First-principles data

Compound  Space group  System  Functional  Remark  Result  experiment
TaIr3Al2  P4/mmm  at 5 GPa  r2SCAN  -  elastic constant C33 462.1 GPa; elastic constant C44 172.7 GPa; Poisson's ratio (Hill average) 0.272; longitudinal speed of sound in a polycrystal 5.568 km/s; transverse speed of sound in a polycrystal 3.117 km/s; elastic Debye temperature 429.1 K  -
ordered Cs0.5Rb0.5MgBi  P4mm, #99  -  PBEsol  -  lowest optical phonon at the zone centre (negative if imaginary) 49.73 cm⁻¹  -
AgBiTe2  R-3m, #166  initially R-3m  PET-OMAD-S (machine-learned potential)  -  energy relative to the R3m structure -178.6 meV/atom  -
SrPd2ZnAl  I-4m2, #119  -  PET-OMat-S (machine-learned potential)  -  elastic constant C44 26.33 GPa; Poisson's ratio (Hill average) 0.381; longitudinal speed of sound in a polycrystal 3.804 km/s; transverse speed of sound in a polycrystal 1.668 km/s; elastic Debye temperature 204.9 K  -
Ta5VPt2  P-4m2  spins ferromagnetic  PBEsol  -  net magnetic moment 0.06 μB/atom  -
CsInTlBi  R3m, #160  cell parameters taken from CsLiTlBi  PBEsol  doubtful: the gap is so narrow that the bands may be inverted  hole mass (harmonic mean over directions) 0.107 m_e  -
ordered Ga0.875Al0.125Te0.375Se0.625  P3m1, #156  at 4 GPa  HSE06+D3  -  volume 24.2 Å³/atom  -
PbGe4Se3Te2  I4mm, #107  -  LAK  doubtful: it includes the strain energy of another functional's geometry  formation energy -0.09 eV/atom  -
2H delafossite CuAlO2  -  biaxial ε∥ = +0.5%, (10-10) plane  HSE06  -  lattice constant c 11.36 Å; density 5.056 g/cm³; mean distance to the nearest neighbour 1.883 Å; shortest distance from Al to its first shell of neighbours 1.907 Å; longest distance from Al to its first shell of neighbours 1.915 Å; strain normal to the (10-10) plane -0.239 %  unstrained CuAlO2 (P63/mmc): a = 2.863, c = 11.314 Å; unstrained CuAlO2 (rhombohedral, R-3m): density = 5.104 g/cm³ (X-ray)
ZnCoTe2  P-4m2, #115  -  vdW-DF2  -  net magnetic moment 0.00 μB/atom  -
TiPtNi2Si4  Pm, #6  uniaxial strain ∥ [001]: -2%  LAK  -  density of states within about 0.2 eV of the Fermi level 0.495 states/eV per atom  -
C18H12N2S2  C2, #5  -  HSE06+D3(BJ)  -  theoretical band gap 3.78 eV  -
BaSr3Pd  I4mm, #107  -  WC  -  volume 41.8 Å³/atom  -
C4H8N2O4  C2/m, #12  shear strain of +2.4% between the [100] and [010] directions  rVV10  -  energy relative to the unstrained cell 0.194 meV/atom; shear stress 0.276 GPa  -
Au4Zn4Ge  I4/mmm  -  HSE06  -  theoretical band gap 0.00 eV  -
RbIBr2  R-3m, #166  uniaxial strain ∥ [0001]: +2.4%  HSE06  -  volume 55.6 Å³/atom  -
SnZnSSe  R3m  -  PET-MAD-S 1.6 (machine-learned potential)  -  formation energy -0.54 eV/atom  -
Ti2Ru2Co2ZnAl  P-4m2, #115  -  r2SCAN  -  density 8.139 g/cm³; mean distance to the nearest neighbour 2.557 Å; lattice constant a 4.183 Å; lattice constant c 5.924 Å; mean distance from the Ru site to its 8 nearest neighbours 2.563 Å  -
BaSr2AlO4F  I4/mcm, #140  biaxial ε∥ = -2.4%, (110) plane  rMS-RPBEl  -  theoretical band gap 4.84 eV  -
Li2HgSiS2Se2  Ama2, #40  -  HSE06  -  energy relative to the Fmm2 order 12.82 meV/atom  -
ordered KCd0.5Zn0.5F3  Fm-3m, #225  -  HSE06  -  formation energy -2.63 eV/atom  -
K2PuCl6  P-3m1, #164  -  PBEsol+SOC  doubtful: the gap is so narrow that the bands may be inverted  mean electron effective mass 5.09 m_e  -
Mg4PdZn2  R-3m, #166  -  MS2  doubtful: it includes the strain energy of another functional's geometry  formation energy -0.21 eV/atom  -
TiPtSi2  Pmmm, #47  -  LAK  -  volume 14.3 Å³/atom  -